Simulation summary

Task: estimate the LDA result for MoRuAl [I4mm, #107].
Answer: density of states N(E) averaged over approximately EF ± 0.2 eV 0.510 states/eV per atom and mean magnitude of the group velocity on the Fermi surface 4.449 10⁵ m/s

Q: What does HSE06 give for Ta₃P₅ [Cmcm, #63] (+3% biaxial strain in the (010) plane)?
A: The mean atomic volume is 19 A^3/atom.

Task: estimate the HSEsol result for Mo₂Sn₃Pb [Fmm2, #42].
Answer: calculated bandgap energy 0.0 eV

Task: estimate the r2SCAN result for Nb₂PtAl₃ [Cmmm, #65] (+2% biaxial strain in the (001) plane, other dimensions held).
Answer: avg. NN distance rNN 2.758 angstrom, shortest Pt–neighbor distance in the first coordination shell 2.732 angstrom and longest center-to-vertex distance in the Pt coordination polyhedron 2.994 angstrom

Q: What does r2SCAN give for Cu₂ZnHfSe₄ [I4̄, #82]?
A: The ρ is 6.214 g/cm³, the avg. NN distance rNN is 2.444 angstrom, the cell parameter a is 5.670 angstrom, the c-axis lattice parameter is 11.42 angstrom and the average distance from the Hf site to its 4 nearest neighbors is 2.533 angstrom.

Task: estimate the HSE06 result for Na₃Sr₂CaAsSb₂ [Amm2, #38].
Answer: E_f -0.9 eV/atom

Q: What does r2SCAN give for ordered TaW₀.₅Mo₀.₅P₂ [Pmm2, #25]?
A: The mean atomic volume is 15 A^3/atom.

Task: estimate the r2SCAN+rVV10 result for In₄Al₂P₃As₃ [P3m1, #156] (at 4 GPa).
Answer: calculated bandgap energy 1.3 eV

Task: estimate the HSE06 result for Pb₅Ge₄Si₃ [P3m1, #156] (on the lattice of Sn5Ge4Si3).
Answer: calculated bandgap energy 0.0 eV

Q: What does optPBE-vdW give for ordered In₀.₇₅Al₀.₂₅Sb₀.₂₅As₀.₇₅ [Amm2, #38] (remark: without LO-TO splitting)?
A: The highest Γ-point phonon frequency is 315 cm⁻¹.

Task: estimate the PET-OMAD-S (machine-learned potential) result for LaCu₂SiAs [I4mm, #107].
Answer: lowest optical-branch frequency at the BZ center (negative for an imaginary mode) -40.50 cm⁻¹

Task: estimate the SevenNet-0 (machine-learned potential) result for β-MoGe2 [I4/mmm] (+0.8% uniaxial strain along [001]) (remark: without LO-TO splitting).
Answer: highest Γ-point phonon frequency 210 cm⁻¹

Q: What does r2SCAN give for ordered Sr₀.₅Ca₀.₅F₂ [P4/mmm, #123] (remark: without LO-TO splitting)?
A: The highest Γ-point phonon frequency is 378 cm⁻¹.

Q: What does PET-OMat-S (machine-learned potential) give for IrPtSn₄ [P4/mmm, #123]?
A: The bulk modulus is 95 GPa.

Task: estimate the r2SCAN result for Cu2Sb-type manganese aluminum germanide [P4/nmm, #129] (+2% uniaxial strain along [001]).
Answer: average strain perpendicular to the loading direction -0.448 %

Task: estimate the r2SCAN result for ordered Mg₀.₂₅Cd₀.₂₅Zn₀.₅S [P4̄2m, #111].
Answer: E_f -1.1 eV/atom

Task: estimate the evGW0@r2SCAN result for NaAg₃SnSe₄ [P4̄3m, #215].
Answer: calculated bandgap energy 1.5 eV

Task: estimate the HSE06 result for lead difluoride [Fm3̄m, #225].
Answer: cell parameter a 5.952 angstrom, ρ 7.722 g/cm³, avg. NN distance rNN 2.577 angstrom and mean Pb–neighbor distance (8 nearest neighbors) 2.577 angstrom
In experiments on it, a = 5.94 Å and the density is 7.79 g/cm³ (fluorite, 300 K, X-ray density).

Task: estimate the r2SCAN result for LaYCo [Immm, #71] (remark: without LO-TO splitting).
Answer: highest Γ-point phonon frequency 179 cm⁻¹

Q: What does PBEsol give for Al3Ga5P3As4Sb [Pm]?
A: The bulk modulus is 72 GPa.

Q: What does MACE-MPA-0 (machine-learned potential) give for ReFeB₂ [Amm2, #38] (remark: without LO-TO splitting)?
A: The highest Γ-point phonon frequency is 646 cm⁻¹.

Q: What does PBEsol give for Cd₇S₄Se₃ [R3m, #160]?
A: The C13 is 40.98 GPa, the C33 is 89.92 GPa, the C44 is 13.98 GPa, the Poisson's ratio (Voigt–Reuss–Hill average) is 0.368, the longitudinal sound velocity vl (polycrystalline) is 3.877 km/s and the isotropic aggregate VS is 1.770 km/s.

Q: What does OFR2 give for Ga₇PSb₆ [I4̄m2, #119]?
A: The calculated bandgap energy is 0.2 eV.

Q: What does r2SCAN give for Fe2InB2 [Cmmm]?
A: The magnetic moment per atom is 0.0 μB/atom.

Task: estimate the HSE06 result for ordered InP₀.₄Sb₀.₆ [Imm2, #44].
Answer: calculated bandgap energy 0.3 eV

Task: estimate the LDA result for LaInGe₂ [P3̄m1, #164].
Answer: mean atomic volume 24 A^3/atom

Task: estimate the HSEsol result for Ti2C [R-3m].
Answer: density of states N(E) averaged over approximately EF ± 0.2 eV 0.509 states/eV per atom and mean magnitude of the group velocity on the Fermi surface 3.660 10⁵ m/s

Task: estimate the mBEEF result for Ga₂Al₃P₃Bi₂ [Imm2, #44].
Answer: E_f -0.3 eV/atom

Task: estimate the MS2 result for Ga₂Al₂N₃P [P3m1, #156] (at 5 GPa).
Answer: density of states N(E) averaged over approximately EF ± 0.2 eV 0.053 states/eV per atom

Task: estimate the HSEsol result for CuCdAs [P6₃mc, #186].
Answer: C33 105.2 GPa, C44 11.94 GPa, Poisson's ratio (Voigt–Reuss–Hill average) 0.348, longitudinal sound velocity vl (polycrystalline) 3.880 km/s, isotropic aggregate VS 1.875 km/s and θD^el 230.2 K

Task: estimate the r2SCANh result for BaSrMgB₂S₆ [Cm, #8] (-2% biaxial strain in the (100) plane).
Answer: calculated Eg (direct) 2.621 eV

Q: What does PET-OMat-S+D3(BJ) (machine-learned potential) give for ordered Cs₀.₅Na₀.₅CdAs [P3̄m1, #164] (remark: doubtful: it relaxed to a cell whose proportions differ from the given one's by over 8%)?
A: The mean atomic volume is 27 A^3/atom.